When Ba2Ta5O9 (space group P4/mmm) is calculated with isotropic Eliashberg theory in PBEsol, the isotropic Migdal–Eliashberg critical temperature is 0.0 K.

When ZrIrSi (space group Pnma) is calculated with isotropic Eliashberg theory in PBEsol, the isotropic Migdal–Eliashberg critical temperature is 2.5 K. Measurements on ZrIrSi (Pnma) find a superconducting temperature of 1.7 K (from the electrical resistivity, on a polycrystal).

We ran isotropic Eliashberg theory in PBEsol on antiperovskite Cr3GaN (space group Pm-3m) and found that its isotropic Migdal–Eliashberg critical temperature is 3.3 K.